Simulation summary

(010) Fe2SbAsS2 surface (Pc), d_slab = 11.6 Å by DFT-LDA (remark: doubtful: it includes the strain energy of another functional's geometry) → surface energy per unit area 1.36 J m⁻²
Al4AsPSb2 (Cm) by MACE-MPA-0 (machine-learned potential) → Voigt–Reuss–Hill shear modulus 30.25 GPa, Hill-averaged Young's modulus 78.64 GPa, Γ-point frequency of the computational cell's topmost phonon branch 377.8 cm^-1, energy relative to the composition-weighted average of Al2AsSb and Al2PSb in their Cm forms 2.173 meV per atom
(10-10) hcp copper surface, d_slab = 10.9 Å by DFT-LDA → electronic DOS in a window of about ±0.2 eV centered on the Fermi energy 0.354 states/eV per atom
HZO (Cmmm), neutral Va_{Hf} defect, supercell size: 24 atoms by DFT (PBE) → largest atomic spin magnetic moment 0.560 Bohr magnetons
CdCl2 (R-3m) by MACE-MPA-0+D3(BJ) (machine-learned potential) → mean atomic volume 24.7 Å³ per atom; vs measured: volume 24.94 Å³/atom (diffraction)
CoNiGe2Si2 (R-3m) by PET-OMat-S (machine-learned potential) → mean atomic volume 14.1 Å³ per atom
PtGa4 (Ccce) by r2SCAN meta-GGA (remark: doubtful) → electronic DOS in a window of about ±0.2 eV centered on the Fermi energy 0.327 states/eV per atom
SnSSe (P6_3mc), freestanding sheet, 1 layer thick by PBE+D3(BJ) (remark: doubtful) → CBM depth below vacuum 5.36 eV